Computed values

formula & symmetry & system & method & remark & result & expt. \\
\hline
Rh$_{4}$Co & C2/m, monoclinic & - & PBEsol+DMFT & - & long-time d-shell moment in the paramagnet (maximum over sites) 0.968 μ_B; largest instantaneous d-shell magnetic moment 1.743 μ_B; mass enhancement m*/m 1.692 & - \\
Cs$_{2}$WO$_{2}$S$_{2}$ & C2/c, monoclinic & - & SevenNet-l3i5 (machine-learned potential) & - & Debye temperature derived from elastic moduli 91.39 K & - \\
h-BN & P6$_{3}$/mmc, hexagonal & +3.6% shear strain between [11-20] and [0001] & QSGW & doubtful: the step to a band edge, which was taken from another method's bands, may not hold here & calculated minimum direct energy gap 7.295 eV & BN (hexagonal (layered), P63/mmc): smallest direct gap 6.42 eV (film, 300 K, photocurrent excitation spectroscopy) \\
Zr2SSe3 & C2/m & - & rVV10 & - & ρ$_{calc}$ 4.914 g/cm³; mean nearest-neighbour distance 2.661 angstrom; lattice parameter along the a axis 13.87 angstrom; b lattice parameter 3.792 angstrom; lattice parameter c 13.12 angstrom; lattice parameter β (conventional cell) 117.9 deg & - \\
Sm2Rh6BC & Fm-3m & - & PBEsol+DMFT & - & long-time d-shell moment in the paramagnet (maximum over sites) 0.073 μ_B; largest instantaneous d-shell magnetic moment 1.232 μ_B; mass enhancement m*/m 1.160 & - \\
CoNi2 & I4/mmm & -1% biaxial strain in the (001) plane & PBEsol & - & DOS near E$_{F}$ (about ±0.2 eV) 0.962 states/eV per atom; Fermi velocity averaged over the Fermi surface 3.490 10⁵ m/s; near-E$_{F}$ spin polarization -68.28 %; maximum local spin moment 1.728 μ_B; strain energy per atom 2.139 meV atom⁻¹; average of the two in-plane principal stresses (tension taken as positive) -3.551 GPa & - \\
Ti$_{5}$Ru$_{4}$Al & P4/mmm, tetragonal & - & SCAN+rVV10 & doubtful: it includes the strain energy of another functional's geometry & E$_{form}$ -0.80 eV per atom & - \\
TaMoSiC$_{3}$ & P3m1, trigonal & - & optB88-vdW & - & DOS near E$_{F}$ (about ±0.2 eV) 0.524 states/eV per atom & - \\